DFT results

## monoclinic SnGeSiO6 in P2, monoclinic
CHGNet 0.3.0 (machine-learned potential) results
atomic volume: 18 Å3/atom

## tetragonal ordered AlP0.5As0.25Sb0.25 in P-42m, tetragonal, -1.2% strain applied along the [110] axis
B3PW91 results
calculated bandgap energy: 1.6 eV

## AgCuSnBi in Pmm2
PBEsol results
DOS within ~0.2 eV of EF: 0.422 states/eV per atom

## rhombohedral ordered CdS0.5Se0.5 in R3m, rhombohedral, (0001) in-plane biaxial strain of +3%
PET-OMAD-S (machine-learned potential) results
atomic volume: 27 Å3/atom

## cubic ordered Hf0.5Zr0.5Mo2 in F-43m, cubic, at 15 GPa
PBE results
atomic volume: 17 Å3/atom

## kagome Sn6Mn6Lu in P6/mmm, hexagonal, NSP calculation
PBE results
a: 5.334 Å
c-axis length: 8.875 Å
volumetric mass density: 9.241 g/cm3
mean distance to the closest neighbouring atom: 2.719 Å
lab value: Sn6Mn6Lu (P6/mmm): a = 5.508, c = 8.989 Å (powder X-ray diffraction)

## K2SiF6 in Fm-3m
GW (G₀W₀@PBE) results
calculated bandgap energy: 12.4 eV
lab value: optical gap 9.6 eV (powder, 7.3 K, exciton peak in synchrotron VUV luminescence excitation spectrum)

## hexagonal CrTiSb in P-62m, hexagonal
PBE results
atomic volume: 18 Å3/atom

## alpha-CoNaO2
PBEsol results
atomic volume: 9 Å3/atom

## rhombohedral Ag2ReCl6 in R-3, rhombohedral
LDA results
remark: not the ground state
net magnetic moment μ: 0.3 μB per atom

## hexagonal V3Ti3GeSi2 in P-62m, hexagonal
PET-OMat-S (machine-learned potential) results
elastic stiffness c44: 91.14 GPa
VRH Poisson's ratio: 0.305
aggregate compressional wave velocity VP: 6.866 km/s
polycrystalline transverse sound velocity: 3.634 km/s
elastic-constant Debye temperature TD: 492.6 K

## monoclinic ordered ZnS0.5Te0.5 in Cm, monoclinic
PBEsol results
electron effective mass m*: 0.12 m_0

## Al8P5As3 in Pm
LDA results
orientationally averaged effective hole mass (harmonic average): 0.360 m_0

## ZrAs in Fm-3m
PBEsol results
bulk modulus B: 133 GPa

## InSbNP in P3m1, -1% biaxial strain in the (0001) plane
PBE+D3(BJ) results
remark: doubtful: the gap is so narrow that the bands may be inverted
electron effective mass m*: 0.45 m_0

## TiTaNb2Co8 in R3m
MACE-MPA-0 (machine-learned potential) results
remark: without LO-TO splitting
ω_max(Γ): 337 1/cm